Computed values

In2TeSe (P4mm); PBEsol; bulk modulus: 43 GPa
InGa3O6 (R-3), on the lattice of InAl3O6; AM05; calculated smallest direct gap: 2.893 eV; vs measured: In0.5Ga1.5O3 (alloy, monoclinic beta-Ga2O3 type (dominant), C2/m): band gap = 4.55 eV (film)
K3H2F (P-3m1); PBEsol+D3(BJ)-ATM; formation energy: -1.12 eV per atom
TeOF2 (P1); HSE06+D3(BJ); volume: 15.9 Å³ per atom; vs measured: TeOF2 (P21): volume = 15.07 Å³/atom (diffraction)
Ti2PdSb3 (P-4m2), on the lattice of Hf2PdSb3; PBEsol; lowest optical phonon at the zone centre (negative if imaginary): 43.39 cm⁻¹
NbPd2Al (P4/mmm), at 4 GPa; HSE06; lowest optical phonon at the zone centre (negative if imaginary): 119.3 cm⁻¹
CsKNa2Te2 (P4mm); PBEsol; lowest optical phonon at the zone centre (negative if imaginary): 50.18 cm⁻¹; mean electronic relative permittivity: 4.438; mean lattice thermal conductivity at 300 K: 0.663 W/(m K); lattice thermal conductivity across the c axis at 300 K: 0.782 W/(m K); lattice thermal conductivity along the c axis at 300 K: 0.427 W/(m K); mean lattice thermal conductivity at 300 K with a single isotope of each element: 0.664 W/(m K)
Ni3Zn3Al (R-3m); r2SCAN (remark: doubtful); density of states within about 0.2 eV of the Fermi level: 0.339 states/eV per atom
NaLiMgS2 (I-4m2); HSE06; calculated band gap: 3.53 eV
KNaBaSn (F-43m); PET-MAD-S 1.6 (machine-learned potential); lowest optical phonon at the zone centre (negative if imaginary): 83.61 cm⁻¹
ScAlTa2O8 (P2/m); r2SCAN (remark: without LO-TO splitting); highest zone-center phonon: 844 cm⁻¹
Sc4TiN4 (I4/m); PBEsol; bulk modulus: 179 GPa
Sc2ZnAl3 (R-3m), +1.5% biaxial strain in the (0001) plane, other dimensions held; r2SCAN; lowest optical phonon at the zone centre (negative if imaginary): 117.8 cm⁻¹
ZrTi2CuIn2 (I4/mmm); MACE-MPA-0 (machine-learned potential); volume: 18.5 Å³ per atom
ZnAu2Sn (Pm); r2SCAN; density of states within about 0.2 eV of the Fermi level: 0.304 states/eV per atom; mean Fermi velocity: 9.284 10⁵ m/s; Drude plasma energy (mean over directions): 6.974 eV; resistivity times mean free path, ρλ (mean over directions): 11.70 10⁻¹⁶ Ω m²
BaGaAlSe4 (P4/nbm), +0.75% biaxial strain in the (001) plane; rVV10; calculated band gap: 1.70 eV
β-Al2TiO5 (Cmcm), -1% uniaxial strain along [001]; HISS; calculated smallest direct gap: 5.779 eV
MgZr2Rh (P4mm), at 1.5 GPa; LAK; volume: 20.2 Å³ per atom
CuGa2AsS2 (I-4m2), -2% uniaxial strain along [100]; HISS; calculated smallest direct gap: 1.696 eV; energy relative to the unstrained cell: 3.183 meV/atom; uniaxial stress, positive in tension: -2.580 GPa
Na2CaO2 (P-3m1); PET-OMat-S+D3(BJ) (machine-learned potential) (remark: without LO-TO splitting); highest zone-center phonon: 418 cm⁻¹
CdHfN2 (I41/amd); SG4 (remark: without LO-TO splitting); highest zone-center phonon: 528 cm⁻¹
BaCaCu4In2 (Pmm2); LDA; density of states within about 0.4 eV of the Fermi level: 0.535 states/eV per atom
HgZn3SSe3 (P3m1); HSE06; calculated band gap: 1.15 eV
Ba3La4O9 (R32); PBEsol; calculated smallest direct gap: 2.908 eV